Relaxed structures from a DFT study of interstitial Mn in GaSb (F-43m)

They can include metastable forms and reference structures, such as a clean host or a free molecule. Learned potentials proposed many of the starting structures, and made any amorphous part.

A periodic cell (Ga64MnSb64, charge +1, atomic moments summing to 3.8 μB), relaxed in r2SCAN+rVV10:
129
Lattice="-12.2093 0 12.2093 0 12.2093 12.2093 -12.2093 12.2093 0" pbc="T T T"
Ga -3.036 3.034 0.021
Ga -12.215 12.212 0.015
Mn -7.523 7.638 1.616
Ga -6.096 3.057 3.065
Ga -3.033 6.078 3.075
Ga -12.205 9.167 3.069
Ga -6.115 9.158 3.075
Ga -15.258 12.208 3.064
Ga -9.186 12.231 3.081
Ga -12.208 15.259 3.06
Ga -9.187 6.077 3.158
Sb -4.571 4.573 4.59
Sb -10.689 10.691 4.594
Sb -13.733 13.737 4.584
Sb -7.648 7.619 4.689
Ga -9.135 3.034 6.126
Ga -12.215 6.112 6.116
Ga -6.079 6.067 6.148
Ga -3.056 9.14 6.108
Ga -15.257 9.161 6.108
Ga -18.305 12.207 6.106
Ga -12.215 12.215 6.117
Ga -6.118 12.197 6.102
Ga -15.253 15.255 6.115
Ga -9.16 15.265 6.109
Ga -12.206 18.306 6.106
Ga -9.193 9.183 6.151
Sb -4.571 7.628 7.65
Sb -13.733 10.683 7.636
Sb -16.786 13.737 7.634
Sb -10.679 13.738 7.635
Sb -13.732 16.79 7.635
Sb -7.629 4.569 7.656
Sb -10.692 7.628 7.651
Sb -7.63 10.691 7.651
Ga -15.247 6.114 9.144
Ga -0.011 9.14 9.144
Ga -6.118 15.235 9.136
Ga -12.206 3.051 9.162
Ga -9.157 6.103 9.17
Ga -18.303 9.163 9.158
Ga -12.212 9.158 9.167
Ga -6.104 9.153 9.168
Ga -21.351 12.212 9.152
Ga -15.252 12.216 9.151
Ga -9.162 12.216 9.172
Ga -3.054 12.203 9.159
Ga -18.306 15.252 9.17
Ga -12.211 15.257 9.155
Ga -15.252 18.306 9.171
Ga -9.165 18.303 9.16
Sb -10.685 4.578 10.69
Sb -13.731 7.631 10.684
Sb -7.63 7.632 10.69
Sb -16.783 10.693 10.675
Sb -10.683 10.684 10.689
Sb -4.577 10.684 10.688
Sb -19.84 13.737 10.687
Sb -13.733 13.739 10.686
Sb -7.629 13.742 10.697
Sb -16.786 16.787 10.69
Sb -10.688 16.788 10.682
Sb -13.731 19.844 10.695
Ga -12.209 6.105 12.215
Ga -21.391 9.228 12.189
Ga -15.243 9.18 12.178
Ga -9.157 9.157 12.214
Ga -18.291 12.226 12.191
Ga -12.205 12.211 12.208
Ga -6.103 12.208 12.215
Ga -21.364 15.262 12.214
Ga -15.255 15.264 12.211
Ga -9.165 15.276 12.205
Ga -18.312 18.313 12.213
Ga -12.203 18.305 12.208
Ga -15.263 21.366 12.216
Sb -13.728 4.574 13.74
Sb -16.717 7.614 13.713
Sb -10.683 7.632 13.739
Sb -13.731 10.684 13.735
Sb -7.629 10.685 13.739
Sb -19.855 10.754 13.73
Sb -22.896 13.742 13.737
Sb -16.784 13.742 13.739
Sb -10.675 13.738 13.735
Sb -4.58 13.735 13.743
Sb -19.838 16.789 13.739
Sb -13.731 16.793 13.741
Sb -7.62 16.816 13.739
Sb -16.786 19.841 13.739
Sb -10.663 19.84 13.749
Sb -13.735 22.891 13.742
Ga -15.265 12.202 15.25
Ga -12.208 9.154 15.262
Ga -9.154 12.206 15.263
Ga -12.219 15.243 15.25
Ga -18.314 15.263 15.264
Ga -21.365 18.314 15.264
Ga -15.261 18.314 15.265
Ga -18.313 21.365 15.264
Sb -13.731 7.631 16.792
Sb -16.79 10.674 16.786
Sb -10.681 10.683 16.788
Sb -19.838 13.741 16.794
Sb -13.742 13.728 16.789
Sb -7.626 13.734 16.788
Sb -10.708 16.746 16.823
Sb -22.89 16.789 16.788
Sb -16.787 16.79 16.791
Sb -19.839 19.842 16.79
Sb -13.734 19.841 16.789
Sb -16.785 22.891 16.789
Ga -12.209 12.203 18.311
Ga -15.264 15.258 18.311
Ga -18.313 18.314 18.315
Ga -21.363 21.365 18.313
Sb -13.74 10.683 19.837
Sb -16.784 13.721 19.828
Sb -10.687 13.731 19.843
Sb -19.838 16.793 19.843
Sb -13.734 16.782 19.84
Sb -22.888 19.84 19.84
Sb -16.787 19.842 19.84
Sb -19.836 22.891 19.84
Sb -16.748 16.735 22.849
Sb -13.734 13.733 22.891
Sb -19.835 19.838 22.908
Sb -22.919 22.911 22.865
Ga -18.215 18.267 24.359

A periodic cell (Ga27MnSb27, charge +1, atomic moments summing to 3.8 μB), relaxed in r2SCAN+rVV10 with forces of up to 0.22 eV/Å left:
55
Lattice="9.157 0 -9.157 0 9.157 -9.157 9.157 9.157 0" pbc="T T T"
Sb 10.681 10.689 -16.797
Sb 13.742 13.741 -16.805
Sb 16.793 16.783 -16.81
Ga 12.202 15.231 -15.281
Ga 15.286 18.301 -15.281
Sb 10.695 7.639 -13.758
Sb 7.615 10.698 -13.761
Sb 13.731 10.689 -13.76
Sb 10.661 13.743 -13.756
Sb 16.827 13.73 -13.838
Sb 13.698 16.813 -13.782
Ga 9.171 9.172 -12.263
Ga 12.183 12.186 -12.253
Ga 15.22 15.291 -12.332
Ga 3.05 9.149 -12.187
Mn 7.372 4.771 -10.786
Sb 10.692 4.582 -10.692
Sb 13.733 7.636 -10.693
Sb 7.64 7.683 -10.703
Sb 4.578 10.691 -10.697
Sb 10.662 10.69 -10.707
Sb 16.761 10.696 -10.691
Sb 7.625 13.745 -10.701
Sb 13.651 13.725 -10.679
Sb 10.67 16.787 -10.689
Ga 9.16 0.01 -9.161
Ga 6.089 9.162 -9.156
Ga 12.192 9.162 -9.2
Ga 3.06 12.198 -9.152
Ga 9.149 12.218 -9.18
Ga 3.034 6.121 -9.139
Ga 9.203 6.166 -9.148
Ga 15.162 12.163 -9.125
Sb 7.607 4.59 -7.67
Sb 7.632 10.683 -7.663
Sb 10.689 13.721 -7.652
Sb 4.568 7.642 -7.643
Sb 10.703 7.662 -7.612
Sb 13.691 10.643 -7.603
Ga 3.037 3.06 -6.093
Ga 9.149 3.053 -6.132
Ga 0.049 6.122 -6.149
Ga 6.085 6.12 -6.12
Ga 3.05 9.165 -6.121
Ga 9.133 9.171 -6.112
Ga 6.096 12.185 -6.14
Sb 4.576 4.582 -4.59
Sb 7.624 7.636 -4.593
Sb 10.69 10.66 -4.579
Ga 6.101 3.06 -3.064
Ga 3.057 6.117 -3.074
Ga 9.147 6.112 -3.066
Ga 6.086 9.158 -3.08
Ga 9.171 12.201 -3.092
Ga 6.105 6.108 -0.018

A periodic cell (Ga27MnSb27, atomic moments summing to 3.2 μB), relaxed in r2SCAN+rVV10 with forces of up to 0.13 eV/Å left:
55
Lattice="9.157 0 -9.157 0 9.157 -9.157 9.157 9.157 0" pbc="T T T"
Sb 10.694 10.682 -16.825
Sb 13.714 13.777 -16.821
Sb 16.771 16.81 -16.831
Ga 15.212 12.221 -15.306
Ga 18.265 15.268 -15.291
Ga 12.144 9.149 -15.237
Sb 7.649 10.72 -13.872
Sb 13.714 10.69 -13.782
Sb 16.748 13.741 -13.769
Sb 10.677 13.776 -13.783
Sb 13.725 16.827 -13.771
Sb 10.619 7.619 -13.72
Ga 12.214 12.241 -12.287
Ga 12.191 6.105 -12.208
Ga 9.134 9.23 -12.228
Ga 15.242 9.182 -12.242
Ga 18.295 12.234 -12.238
Ga 15.235 15.284 -12.248
Sb 7.605 13.904 -10.75
Sb 10.67 4.581 -10.691
Sb 7.571 7.664 -10.673
Sb 13.706 7.67 -10.718
Sb 10.734 10.739 -10.728
Sb 16.769 10.705 -10.716
Sb 13.714 13.755 -10.719
Sb 10.686 16.839 -10.72
Sb 4.615 10.686 -10.637
Mn 7.495 10.844 -10.609
Ga 9.102 12.262 -9.276
Ga 9.145 6.126 -9.18
Ga 15.216 6.162 -9.182
Ga 12.194 9.175 -9.184
Ga 18.299 9.181 -9.191
Ga 15.243 12.228 -9.192
Ga 12.138 15.236 -9.207
Ga 5.968 9.031 -9.051
Sb 7.615 4.593 -7.664
Sb 10.664 7.664 -7.666
Sb 7.54 10.685 -7.682
Sb 13.717 10.709 -7.667
Sb 10.607 13.721 -7.677
Sb 4.467 7.528 -7.563
Ga 9.201 3.084 -6.179
Ga 9.135 9.203 -6.165
Ga 15.24 9.161 -6.164
Ga 6.109 6.074 -6.083
Ga 12.199 6.145 -6.139
Ga 12.178 12.225 -6.144
Sb 4.556 4.56 -4.577
Sb 7.612 7.685 -4.633
Sb 10.663 10.708 -4.606
Ga 3.075 0.054 -3.072
Ga 6.175 3.08 -3.121
Ga 9.177 6.184 -3.128
Ga 3.059 3.055 -0.01

A periodic cell (Ga27MnSb27, charge +2, atomic moments summing to 4.5 μB), relaxed in r2SCAN+rVV10:
55
Lattice="9.157 0 -9.157 0 9.157 -9.157 9.157 9.157 0" pbc="T T T"
Sb 13.675 13.673 -16.829
Sb 16.819 16.845 -16.828
Sb 10.673 10.682 -16.727
Mn 15.235 15.3 -15.231
Sb 10.673 7.647 -13.706
Sb 7.632 10.695 -13.705
Sb 13.71 10.674 -13.709
Sb 10.672 13.727 -13.712
Sb 16.822 13.678 -13.669
Sb 13.657 16.857 -13.662
Ga 9.148 9.164 -12.187
Ga 12.191 12.2 -12.193
Ga 6.085 6.114 -12.149
Sb 10.668 4.626 -10.668
Sb 7.63 7.647 -10.661
Sb 13.702 7.644 -10.678
Sb 4.608 10.686 -10.661
Sb 10.665 10.693 -10.669
Sb 16.724 10.682 -10.676
Sb 7.628 13.729 -10.676
Sb 13.704 13.729 -10.671
Sb 10.661 16.757 -10.668
Ga 12.186 9.164 -9.155
Ga 6.082 3.068 -9.135
Ga 3.043 6.101 -9.133
Ga 9.124 6.102 -9.123
Ga 6.086 9.132 -9.121
Ga 9.139 12.201 -9.146
Sb 7.609 4.575 -7.615
Sb 4.564 7.613 -7.611
Sb 10.668 7.642 -7.633
Sb 7.626 10.673 -7.626
Sb 13.699 10.695 -7.637
Sb 10.658 13.731 -7.631
Ga 6.085 0.069 -6.089
Ga 3.039 3.069 -6.099
Ga 9.132 3.07 -6.087
Ga 0.026 6.114 -6.088
Ga 6.087 6.088 -6.092
Ga 12.159 6.107 -6.09
Ga 3.057 9.133 -6.088
Ga 9.126 9.128 -6.091
Ga 6.092 12.157 -6.086
Sb 4.562 4.574 -4.574
Sb 7.607 7.614 -4.574
Sb 10.655 10.685 -4.61
Ga 6.091 3.07 -3.052
Ga 3.054 6.102 -3.059
Ga 9.134 6.102 -3.055
Ga 6.09 9.13 -3.057
Ga 0.065 2.976 -2.952
Ga 2.946 0.102 -2.947
Ga 0.063 0.094 -0.064
Ga 2.954 2.975 -0.066
Ga 6.09 6.109 -0.035

A periodic cell (Ga27MnSb27, charge +2, atomic moments summing to 4.5 μB), relaxed in r2SCAN+rVV10 with forces of up to 0.20 eV/Å left:
55
Lattice="9.157 0 -9.157 0 9.157 -9.157 9.157 9.157 0" pbc="T T T"
Sb 10.632 10.676 -16.826
Sb 13.691 13.739 -16.834
Sb 16.751 16.797 -16.806
Ga 12.138 9.143 -15.316
Ga 18.284 15.279 -15.304
Sb 10.65 7.624 -13.758
Sb 13.686 10.649 -13.755
Sb 7.587 10.707 -13.757
Mn 13.631 13.615 -13.761
Sb 10.628 13.742 -13.772
Sb 16.773 13.734 -13.751
Sb 13.698 16.838 -13.752
Ga 9.105 9.15 -12.276
Ga 6.107 6.164 -12.202
Ga 15.248 9.145 -12.199
Ga 18.289 12.189 -12.202
Ga 12.088 12.145 -12.149
Sb 10.656 4.588 -10.713
Sb 13.692 7.629 -10.707
Sb 7.62 7.664 -10.671
Sb 10.588 10.632 -10.663
Sb 4.548 10.705 -10.711
Sb 16.76 10.678 -10.697
Sb 7.59 13.747 -10.711
Sb 13.699 13.732 -10.688
Sb 10.647 16.799 -10.704
Ga 12.146 3.031 -9.188
Ga 9.115 6.066 -9.183
Ga 15.247 6.132 -9.185
Ga 18.272 9.141 -9.181
Ga 6.022 9.153 -9.182
Ga 12.206 9.162 -9.171
Ga 9.109 12.245 -9.172
Ga 15.251 12.188 -9.171
Ga 12.149 15.279 -9.176
Sb 10.594 7.672 -7.694
Sb 7.618 10.64 -7.687
Sb 7.584 4.587 -7.646
Sb 4.536 7.621 -7.648
Sb 13.695 10.704 -7.647
Sb 10.65 13.737 -7.649
Ga 9.114 3.032 -6.157
Ga 12.139 6.199 -6.181
Ga 6.132 12.162 -6.183
Ga 6.064 6.106 -6.122
Ga 9.12 9.165 -6.08
Ga 15.245 9.181 -6.145
Ga 12.181 12.228 -6.12
Sb 4.545 4.592 -4.601
Sb 7.586 7.628 -4.599
Sb 10.654 10.705 -4.602
Ga 6.066 3.073 -3.078
Ga 3.024 6.106 -3.08
Ga 9.119 6.131 -3.055
Ga 12.151 9.184 -3.048

A periodic cell (Ga27MnSb27, charge +2, net moment 5 μB), relaxed in HSE06 with forces of up to 0.24 eV/Å left:
55
Lattice="9.157 0 -9.157 0 9.157 -9.157 9.157 9.157 0" pbc="T T T"
Sb 10.658 10.68 -16.829
Sb 13.719 13.757 -16.829
Sb 16.765 16.8 -16.824
Ga 12.181 9.183 -15.274
Ga 9.167 12.198 -15.273
Ga 15.219 12.232 -15.279
Ga 18.288 15.281 -15.304
Sb 10.655 7.641 -13.778
Sb 7.61 10.679 -13.781
Sb 13.717 10.693 -13.771
Sb 10.669 13.732 -13.762
Sb 16.767 13.758 -13.783
Sb 13.72 16.797 -13.784
Ga 12.193 6.141 -12.257
Ga 18.245 12.204 -12.259
Ga 15.211 15.241 -12.256
Ga 9.157 9.183 -12.25
Ga 15.217 9.172 -12.238
Ga 12.187 12.196 -12.249
Sb 10.711 4.522 -10.782
Sb 4.509 10.732 -10.779
Sb 7.597 7.638 -10.738
Sb 13.716 7.631 -10.714
Sb 10.661 10.696 -10.72
Sb 16.765 10.675 -10.717
Sb 13.7 13.732 -10.732
Sb 7.607 13.755 -10.712
Sb 10.653 16.797 -10.71
Ga 9.226 6.031 -9.288
Ga 12.195 3.054 -9.157
Ga 12.189 9.175 -9.219
Ga 6.015 9.258 -9.241
Ga 9.157 12.232 -9.213
Ga 15.208 12.196 -9.229
Ga 12.18 15.242 -9.219
Sb 7.611 4.55 -7.679
Mn 7.606 7.518 -7.732
Sb 4.538 7.636 -7.674
Sb 10.674 7.629 -7.667
Sb 7.612 10.722 -7.665
Sb 13.718 10.675 -7.674
Sb 10.654 13.758 -7.665
Ga 12.184 12.208 -6.191
Ga 6.015 6.048 -6.067
Ga 12.195 6.082 -6.116
Ga 9.18 9.226 -6.087
Ga 15.246 9.158 -6.148
Sb 4.517 4.531 -4.584
Sb 7.614 7.63 -4.597
Sb 10.705 10.726 -4.579
Ga 6.129 3.059 -3.091
Ga 9.162 6.084 -3.076
Ga 12.183 9.115 -3.093
Ga 6.09 6.121 -0.03
Ga 9.129 9.156 -0.029

A periodic cell (Ga27MnSb27, charge +1, net moment 4 μB), relaxed in HSE06 with forces of up to 0.16 eV/Å left:
55
Lattice="9.157 0 -9.157 0 9.157 -9.157 9.157 9.157 0" pbc="T T T"
Ga 12.198 12.2 -18.302
Ga 15.27 15.263 -18.302
Sb 10.677 10.676 -16.793
Sb 13.737 13.726 -16.764
Sb 16.789 16.793 -16.789
Ga 12.201 9.161 -15.27
Ga 9.169 12.201 -15.273
Sb 10.693 7.627 -13.741
Sb 7.636 10.705 -13.733
Sb 13.735 10.7 -13.736
Sb 10.707 13.726 -13.735
Mn 13.752 13.742 -13.725
Sb 16.851 13.727 -13.745
Sb 13.725 16.887 -13.744
Ga 9.133 9.127 -12.241
Ga 9.169 15.263 -12.203
Ga 15.234 15.266 -12.242
Ga 12.155 12.148 -12.111
Sb 10.694 4.576 -10.685
Sb 7.611 7.61 -10.702
Sb 13.744 7.621 -10.686
Sb 10.635 10.62 -10.653
Sb 4.58 10.705 -10.679
Sb 16.789 10.675 -10.682
Sb 7.631 13.745 -10.684
Sb 10.679 16.793 -10.682
Sb 13.721 13.724 -10.631
Ga 9.138 6.074 -9.177
Ga 6.072 9.129 -9.18
Ga 12.24 9.144 -9.153
Ga 9.153 12.22 -9.161
Ga 9.154 18.305 -9.159
Ga 6.126 3.03 -9.146
Ga 3.029 6.117 -9.146
Sb 10.643 7.647 -7.673
Sb 7.659 10.623 -7.677
Sb 7.629 4.577 -7.621
Sb 4.572 7.626 -7.622
Sb 13.731 10.695 -7.63
Sb 10.681 13.732 -7.635
Ga 6.21 12.154 -6.152
Ga 6.133 0.034 -6.131
Ga 3.055 3.063 -6.103
Ga 0.015 6.118 -6.129
Ga 6.103 6.101 -6.101
Ga 12.186 6.205 -6.127
Ga 9.162 9.144 -6.078
Sb 4.579 4.584 -4.578
Sb 7.629 7.621 -4.573
Sb 10.684 10.694 -4.585
Ga 6.106 3.066 -3.051
Ga 3.057 6.101 -3.054
Ga 3.023 0.034 -3.025
Ga 0.014 3.026 -3.03
Ga 6.112 9.154 -3.047

A periodic cell (Ga27MnSb27, net moment 3 μB), relaxed in HSE06:
55
Lattice="9.157 0 -9.157 0 9.157 -9.157 9.157 9.157 0" pbc="T T T"
Sb 10.686 10.703 -16.784
Sb 13.782 13.738 -16.836
Sb 16.8 16.809 -16.792
Ga 12.22 9.193 -15.251
Ga 12.265 15.255 -15.206
Sb 10.694 7.635 -13.752
Sb 16.842 13.739 -13.767
Sb 7.635 10.693 -13.732
Sb 13.739 10.772 -13.734
Sb 10.63 13.739 -13.698
Mn 13.727 13.704 -13.746
Sb 13.737 16.918 -13.733
Ga 15.196 15.238 -12.274
Ga 9.124 9.108 -12.234
Ga 15.257 9.192 -12.215
Ga 6.109 12.216 -12.205
Ga 9.146 15.273 -12.173
Ga 12.097 12.173 -12.1
Sb 10.691 4.578 -10.691
Sb 7.594 7.571 -10.719
Sb 13.754 7.633 -10.694
Sb 4.581 10.694 -10.679
Sb 16.788 10.703 -10.685
Sb 7.642 13.731 -10.675
Sb 10.676 16.809 -10.674
Sb 10.635 10.593 -10.639
Sb 13.696 13.739 -10.633
Ga 9.159 0.024 -9.155
Ga 9.154 6.091 -9.161
Ga 6.08 9.11 -9.189
Ga 3.055 12.208 -9.158
Ga 9.16 12.192 -9.155
Ga 15.257 12.205 -9.155
Ga 6.146 15.273 -9.168
Ga 12.234 9.111 -9.129
Ga 12.173 15.268 -9.143
Sb 7.678 10.592 -7.679
Sb 7.621 4.577 -7.626
Sb 4.562 7.634 -7.621
Sb 10.711 7.576 -7.607
Sb 13.73 10.694 -7.636
Sb 10.676 13.73 -7.637
Ga 6.224 12.171 -6.211
Ga 6.127 0.039 -6.129
Ga 9.152 3.048 -6.105
Ga 3.052 3.059 -6.107
Ga 6.101 6.108 -6.101
Ga 9.189 9.109 -6.081
Ga 9.171 15.266 -6.137
Sb 4.58 4.58 -4.578
Sb 7.62 7.634 -4.563
Sb 10.679 10.693 -4.586
Ga 3.057 6.108 -3.056
Ga 9.164 12.203 -3.055
Ga 3.027 0.04 -3.031

A periodic cell (Ga27MnSb27, charge -1, net moment 4 μB), relaxed in HSE06 with forces of up to 0.19 eV/Å left:
55
Lattice="9.157 0 -9.157 0 9.157 -9.157 9.157 9.157 0" pbc="T T T"
Sb 10.671 10.734 -16.757
Sb 13.722 13.781 -16.744
Sb 16.776 16.839 -16.75
Ga 9.16 6.134 -15.265
Ga 6.109 9.196 -15.193
Ga 12.198 9.203 -15.231
Ga 15.264 12.242 -15.239
Ga 12.233 15.334 -15.196
Sb 10.673 7.666 -13.715
Sb 7.644 10.716 -13.673
Sb 13.726 10.73 -13.699
Sb 10.684 13.782 -13.709
Sb 16.806 13.785 -13.739
Sb 13.765 16.822 -13.662
Ga 12.22 6.146 -12.195
Ga 3.079 9.196 -12.161
Ga 9.15 9.172 -12.17
Ga 15.256 9.187 -12.176
Ga 6.113 12.244 -12.159
Ga 12.187 12.245 -12.164
Ga 6.137 6.175 -12.136
Sb 10.741 4.611 -10.679
Sb 10.677 16.839 -10.652
Sb 7.706 7.693 -10.564
Sb 13.72 7.682 -10.641
Sb 4.601 10.717 -10.627
Sb 10.684 10.698 -10.646
Sb 16.785 10.716 -10.648
Sb 7.637 13.779 -10.633
Sb 13.689 13.785 -10.623
Ga 7.749 4.73 -10.523
Ga 9.15 0.032 -9.121
Ga 6.057 3.054 -9.058
Ga 12.214 3.083 -9.137
Ga 3.003 6.132 -9.113
Ga 15.249 6.146 -9.117
Ga 6.1 9.172 -9.121
Ga 12.214 9.2 -9.086
Ga 9.151 12.219 -9.12
Mn 9.289 6.128 -8.987
Sb 4.554 7.663 -7.6
Sb 7.626 10.698 -7.587
Sb 10.671 13.76 -7.599
Sb 7.594 4.614 -7.534
Sb 10.739 7.717 -7.537
Sb 13.711 10.7 -7.548
Ga 3.061 3.1 -6.056
Ga 9.133 3.084 -6.059
Ga 6.077 6.146 -6.053
Ga 9.19 9.199 -6.061
Sb 7.635 7.681 -4.554
Sb 10.728 10.698 -4.563
Sb 4.59 4.623 -4.526
Ga 0.062 3.055 -3.062
Ga 9.155 6.145 -3.022

A periodic cell (Ga27MnSb27, charge +5), relaxed in HSE06:
55
Lattice="9.157 0 -9.157 0 9.157 -9.157 9.157 9.157 0" pbc="T T T"
Sb 10.74 10.684 -16.769
Sb 13.75 13.701 -16.798
Sb 16.784 16.731 -16.792
Ga 9.174 6.12 -15.241
Ga 12.2 9.144 -15.231
Sb 16.787 13.705 -13.757
Sb 13.772 16.758 -13.789
Sb 10.691 7.602 -13.724
Sb 7.651 10.684 -13.678
Sb 13.748 10.666 -13.75
Sb 10.694 13.716 -13.726
Ga 6.196 6.128 -12.197
Ga 9.187 9.144 -12.216
Ga 15.231 9.139 -12.207
Ga 12.214 12.148 -12.205
Mn 12.216 15.295 -12.204
Sb 10.689 4.564 -10.694
Sb 7.642 7.65 -10.656
Sb 13.724 7.6 -10.697
Sb 4.593 10.656 -10.67
Sb 10.671 10.665 -10.669
Sb 16.772 10.673 -10.746
Sb 7.628 13.703 -10.667
Sb 13.729 13.71 -10.691
Sb 10.639 16.757 -10.642
Ga 9.18 6.104 -9.187
Ga 15.242 6.115 -9.18
Ga 12.216 9.139 -9.189
Ga 9.157 12.21 -9.157
Ga 6.197 3.003 -9.061
Ga 3.069 6.125 -9.052
Ga 6.12 9.185 -9.142
Ga 9.058 0.127 -9.044
Sb 7.636 4.633 -7.626
Sb 10.654 7.644 -7.647
Sb 4.608 7.652 -7.612
Sb 7.631 10.69 -7.631
Sb 13.676 10.673 -7.646
Sb 10.662 13.704 -7.625
Ga 6.215 0.126 -6.201
Ga 9.091 3.022 -6.176
Ga 12.206 6.13 -6.203
Ga 3.053 3.069 -6.078
Ga 6.081 6.104 -6.078
Ga 9.142 9.179 -6.122
Ga 6.102 12.21 -6.109
Sb 4.57 4.564 -4.571
Sb 7.621 7.643 -4.606
Sb 10.667 10.653 -4.596
Ga 0.023 3.07 -3.052
Ga 6.082 3.07 -3.055
Ga 3.051 6.095 -3.054
Ga 9.072 6.134 -3.055
Ga 3.053 0.019 -3.05
Ga 3.052 3.068 -0.03

A periodic cell (Ga27MnSb27, charge +5, net moment 4 μB), relaxed in HSE06:
55
Lattice="9.157 0 -9.157 0 9.157 -9.157 9.157 9.157 0" pbc="T T T"
Sb 10.729 10.677 -16.778
Sb 13.747 13.709 -16.795
Sb 16.785 16.739 -16.791
Ga 15.261 12.219 -15.266
Ga 9.171 6.114 -15.246
Ga 12.211 9.152 -15.241
Sb 10.629 13.66 -13.789
Sb 16.79 13.708 -13.754
Sb 13.806 16.831 -13.812
Sb 10.688 7.605 -13.731
Sb 7.645 10.678 -13.692
Sb 13.744 10.663 -13.744
Ga 6.165 6.117 -12.205
Ga 15.24 9.149 -12.211
Ga 9.18 9.153 -12.209
Ga 12.212 12.176 -12.207
Mn 12.218 15.297 -12.202
Sb 10.686 4.559 -10.692
Sb 7.641 7.634 -10.672
Sb 13.726 7.602 -10.691
Sb 4.593 10.67 -10.672
Sb 10.674 10.664 -10.672
Sb 16.776 10.671 -10.728
Sb 7.625 13.709 -10.668
Sb 13.794 13.657 -10.626
Sb 10.61 16.831 -10.611
Ga 9.179 6.119 -9.182
Ga 15.248 6.114 -9.172
Ga 12.208 9.149 -9.179
Ga 6.114 9.176 -9.15
Ga 9.155 12.219 -9.155
Ga 9.072 0.109 -9.062
Ga 6.194 2.988 -9.066
Ga 3.056 6.118 -9.092
Sb 7.633 4.623 -7.63
Sb 4.593 7.634 -7.619
Sb 10.67 7.629 -7.64
Sb 7.63 10.671 -7.63
Sb 13.691 10.67 -7.642
Sb 10.668 13.709 -7.627
Ga 6.198 0.108 -6.187
Ga 9.079 2.996 -6.188
Ga 12.213 6.12 -6.161
Ga 3.051 3.071 -6.087
Ga 6.084 6.119 -6.083
Ga 9.148 9.172 -6.114
Sb 4.573 4.559 -4.574
Sb 7.622 7.629 -4.588
Sb 10.668 10.666 -4.595
Ga 0.014 3.07 -3.055
Ga 3.051 6.105 -3.057
Ga 3.054 0.049 -3.048
Ga 6.092 3.074 -3.05
Ga 9.104 6.12 -3.048
Ga 3.057 3.074 -0.019

A periodic cell (Ga27MnSb27, charge -2, net moment 3 μB), relaxed in HSE06 with forces of up to 0.23 eV/Å left:
55
Lattice="9.157 0 -9.157 0 9.157 -9.157 9.157 9.157 0" pbc="T T T"
Ga 9.155 9.183 -18.272
Sb 10.68 10.725 -16.75
Sb 13.713 13.767 -16.753
Sb 16.78 16.833 -16.745
Ga 9.168 6.138 -15.25
Ga 6.092 9.189 -15.197
Ga 12.209 9.203 -15.211
Ga 15.272 12.264 -15.218
Sb 10.687 7.669 -13.701
Sb 7.628 10.723 -13.683
Sb 13.74 10.733 -13.682
Sb 10.682 13.767 -13.711
Sb 16.822 13.791 -13.712
Sb 13.745 16.81 -13.677
Ga 12.196 6.099 -12.173
Ga 3.078 9.191 -12.17
Ga 9.155 9.192 -12.186
Ga 15.264 9.178 -12.155
Ga 6.106 12.247 -12.167
Ga 6.15 6.19 -12.123
Ga 12.207 12.262 -12.148
Sb 13.712 7.663 -10.654
Sb 10.687 4.62 -10.621
Sb 7.693 7.732 -10.582
Sb 4.595 10.725 -10.637
Sb 10.689 10.707 -10.647
Sb 16.8 10.708 -10.645
Sb 7.633 13.78 -10.635
Sb 13.718 13.794 -10.609
Sb 10.679 16.835 -10.65
Ga 7.814 4.711 -10.504
Ga 6.081 3.047 -9.06
Ga 12.193 3.073 -9.15
Ga 3.017 6.138 -9.109
Ga 15.243 6.146 -9.113
Mn 9.218 6.173 -9.067
Ga 6.084 9.189 -9.117
Ga 12.217 9.19 -9.091
Ga 9.156 12.228 -9.115
Sb 7.654 4.616 -7.585
Sb 4.558 7.673 -7.582
Sb 10.706 7.703 -7.569
Sb 7.621 10.712 -7.579
Sb 10.677 13.772 -7.594
Sb 13.704 10.709 -7.548
Ga 9.13 3.072 -6.075
Ga 6.096 6.102 -6.08
Ga 12.209 6.168 -6.066
Ga 9.178 9.188 -6.057
Ga 3.066 3.104 -6.048
Sb 7.614 7.67 -4.552
Sb 10.728 10.698 -4.569
Sb 4.591 4.641 -4.526
Ga 0.069 3.041 -3.046
Ga 9.156 6.145 -3.027

A periodic cell (Ga27MnSb27, charge +5, net moment 4 μB), relaxed in HSE06:
55
Lattice="9.157 0 -9.157 0 9.157 -9.157 9.157 9.157 0" pbc="T T T"
Sb 10.672 10.654 -16.802
Sb 13.733 13.72 -16.815
Sb 16.79 16.781 -16.792
Ga 9.164 6.139 -15.286
Ga 12.185 9.159 -15.284
Sb 10.688 7.609 -13.735
Sb 13.734 10.649 -13.738
Sb 7.628 10.68 -13.734
Sb 10.661 13.722 -13.74
Mn 13.722 13.677 -13.74
Sb 16.809 13.725 -13.733
Sb 13.737 16.815 -13.735
Ga 9.162 3.04 -12.188
Ga 12.214 6.116 -12.212
Ga 6.16 6.193 -12.154
Ga 9.152 9.166 -12.244
Ga 12.129 12.155 -12.121
Sb 10.69 4.562 -10.693
Sb 13.734 7.609 -10.693
Sb 4.582 10.68 -10.691
Sb 16.795 10.66 -10.676
Sb 7.629 13.722 -10.69
Sb 13.738 13.723 -10.658
Sb 10.681 16.782 -10.678
Sb 7.677 7.656 -10.633
Sb 10.639 10.617 -10.641
Ga 9.159 6.069 -9.157
Ga 6.066 9.167 -9.159
Ga 12.252 9.168 -9.15
Ga 9.16 12.25 -9.155
Ga 6.13 3.04 -9.15
Ga 3.029 6.138 -9.148
Sb 10.636 7.656 -7.683
Sb 7.672 10.619 -7.676
Sb 7.624 4.564 -7.623
Sb 4.579 7.608 -7.623
Sb 13.733 10.683 -7.625
Sb 10.686 13.723 -7.625
Ga 12.157 6.197 -6.162
Ga 6.191 12.157 -6.184
Ga 6.129 0.032 -6.128
Ga 9.154 3.038 -6.129
Ga 3.055 3.078 -6.102
Ga 6.105 6.117 -6.099
Ga 9.166 9.168 -6.069
Sb 4.579 4.565 -4.579
Sb 7.626 7.611 -4.581
Sb 10.687 10.682 -4.581
Ga 6.106 3.078 -3.054
Ga 3.03 0.032 -3.031
Ga 9.154 6.14 -3.027
Ga 6.129 9.159 -3.029
Ga 3.029 3.037 -0.008
Ga 6.13 6.136 -0.008
Ga 9.153 9.156 -0.004
